Task: estimate the DFT (r2SCAN) result for the (100) surface plane of CsBi2F7 (Cmmm) (10.9 Å thick layer).
Answer: calculated smallest direct gap 4.184 eV

Q: What does hybrid DFT (HSE06) give for the (10-10) surface of MgPb2S3 (P-3m1) (13.8 Å film)?
A: The calculated smallest direct gap is 1.746 eV.

Q: What does DFT (PBEsol) give for the (010) surface plane of ordered K0.6Na0.4I (Immm) (10.3 Å thick layer)?
A: The calculated smallest direct gap is 3.850 eV.

Q: What does hybrid DFT (HSE06) give for PbSnSSe (R-3m)?
A: The calculated smallest direct gap is 0.232 eV.

Task: estimate the HSE12 result for the (101) surface plane of Sr2SbBr (I4_1/amd) (17.5 Å thick layer).
Answer: calculated smallest direct gap 2.055 eV

Task: estimate the hybrid DFT (HSE06) result for the (110) surface plane of Lu2Ge2O7 (lutetium digermanate) (C2/m) (10.7 Å thick layer).
Answer: calculated smallest direct gap 5.321 eV

Q: What does MGGAC give for the (001) surface plane of ordered In0.5Ga0.5S (C2/c) (11.9 Å thick layer)?
A: The calculated smallest direct gap is 1.685 eV.

Q: What does HSE12s give for Cs2KI3 (P-3m1)?
A: The calculated smallest direct gap is 4.811 eV and the hole mass (harmonic mean over directions) is 1.493 m_e.

Q: What does DFT (r2SCAN) give for the (11-20) surface plane of CsTlTe (P3m1) (12.4 Å thick layer)?
A: The calculated smallest direct gap is 1.242 eV.

Task: estimate the GW (G0W0@r2SCAN) result for BiInS3 (Pnma).
Answer: calculated smallest direct gap 2.571 eV
When BiInS3 (Pnma) is measured, the band gap is 1.3 eV (film, 500 nm, optical absorption).

Task: estimate the hybrid DFT (HSE06) result for the (001) surface plane of TlPO3 (thallium(I) metaphosphate) (P2_1/c) (6.0 Å thick layer).
Answer: calculated smallest direct gap 5.286 eV

Task: estimate the DFT (PBEsol) result for the (100) surface plane of LaCN2F (Cmcm) (3.8 Å thick layer).
Answer: calculated smallest direct gap 3.318 eV

Q: What does hybrid DFT (HSE06) give for a 2D slab of PdSeO3 (palladium(II) selenite) (C2/m) (2 ML)?
A: The calculated smallest direct gap is 2.153 eV and the hole mass (harmonic mean over directions) is 1.556 m_e.

Q: What does hybrid DFT (HSE06) give for the (010) surface plane of ordered Cd0.25Zn0.75Se0.5Te0.5 (Cm) (6.3 Å thick layer)?
A: The calculated smallest direct gap is 2.792 eV.

Q: What does DFT (LDA) give for CBiO3 (R-3m)?
A: The calculated smallest direct gap is 1.663 eV.

Task: estimate the DFT (PBEsol) result for the (100) surface of GeSc2Te4 (I-4m2) (11.6 Å film).
Answer: calculated smallest direct gap 0.715 eV